Calculated properties

SiGe (space group R-3m), -0.5% biaxial strain in the (11-20) plane by DFT (LDA) -> theoretical E_g 0.39 eV [measured: Si0.5Ge0.5 (alloy, amorphous): optical gap 1.43 eV (film, hydrogenated a-Si,Ge:H, about 50 at.% Ge, magnetron sputtered, Tauc plot)]
ilmenite-type ZnSnO₃ by hybrid DFT (HSE06) -> theoretical E_g 2.96 eV [measured: optical gap 3.7 eV (at an unstated temperature, by optical absorption)]
W3MoSe8 (space group Pmm2), +3% biaxial strain in the (010) plane by HSE06@PBE -> theoretical E_g 1.13 eV
LiGaAsCl (space group I2₁2₁2₁), P = 1.5 GPa by HSE06@PBE (remark: doubtful: the step to a band edge, which was taken from another method's bands, may not hold here) -> theoretical E_g 1.82 eV
ordered RuGe₀.₇₅Sn₀.₂₅ (space group R3) by DFT (r2SCAN) (remark: doubtful: the gap is so narrow that the bands may be crossed or inverted) -> theoretical E_g 0.11 eV
Cs₃BiSbBr₉ (space group P3m1), shear strain of +1.12% between the [112̄0] and [11̄00] directions by HSE06@PBE -> theoretical E_g 2.75 eV
ordered Si₀.₁₂₅Ge₀.₈₇₅ (space group Amm2) by DFT (LDA) -> theoretical E_g 0.16 eV
HfGeO₄ (space group P4̄m2) by DFT (PBEsol) -> theoretical E_g 0.95 eV
Mg₂ZnO₃ (space group P6̄m2), biaxially strained by +1% in the (0001) plane, cell otherwise fixed by HSE06@PBE -> theoretical E_g 3.60 eV
ordered ZrSSe₀.₅Te₀.₅ (space group P3m1) by r2SCAN+rVV10 -> theoretical E_g 0.00 eV
Sb₇GaAs₈ (space group Pm) by PBE+D4 -> theoretical E_g 0.00 eV
ordered ZnGa₀.₅Al₁.₅O₄ (space group Cm), biaxially strained by +2.4% in the (100) plane, cell otherwise fixed by SCAN -> theoretical E_g 2.65 eV
PbBe₂Ge₂ (space group P4/nmm), under uniaxial strain of +4.5% in the [100] direction by DFT (PBEsol) -> theoretical E_g 0.00 eV
ZrMoN₂ (space group P6̄m2), under biaxial strain of +2% in the (101̄0) plane by DFT (LDA) -> theoretical E_g 0.00 eV
RuCuAl (space group F4̄3m), under biaxial strain of -1.5% in the (111) plane by revPBE -> theoretical E_g 0.00 eV
PbSi₇C₄Ge₄ (space group P3m1), P = 2.5 GPa by DFT (PBEsol) -> theoretical E_g 0.00 eV
ordered Sn₀.₂₅Ge₀.₂₅Si₀.₅O₂ (space group P1), biaxially strained by +1% in the (001) plane, cell otherwise fixed by HSE06@PBE -> theoretical E_g 4.87 eV
ordered In₀.₅Al₀.₅N (space group P3m1), uniaxial ε_[11̄00] = +2.25%, ε_⊥ = 0 by HSE06@PBE -> theoretical E_g 1.98 eV [measured: In0.5Al0.5N (alloy, wurtzite, P63mc): optical gap 2.56 eV (film, sputtered on sapphire, degenerate n-type 10^20-10^21 cm-3, Burstein-Moss shifted)]
In2B4N3P3 (space group Amm2), at 6 GPa by DFT (LDA) -> theoretical E_g 0.00 eV
TaMoS4 (space group P-6m2), +1.2% biaxial strain in the (0001) plane by PBE+D3(BJ) -> theoretical E_g 0.00 eV
CdZn3S4 (space group P3m1), +4.5% shear strain between [0001] and [11-20] by DFT (PBE) -> theoretical E_g 1.46 eV [measured: Cd0.25Zn0.75S (alloy, P63mc): band gap 3.2 eV (film, optical absorption)]
PtIr₃GeSi₃ (space group Pm), under uniaxial strain of +0.8% in the [010] direction by WC -> theoretical E_g 0.00 eV
AlBN₂ (space group P3m1) by HSE06@PBE -> theoretical E_g 5.26 eV
Hf₃NbN₄ (space group R3̄m) by rSCAN -> theoretical E_g 0.00 eV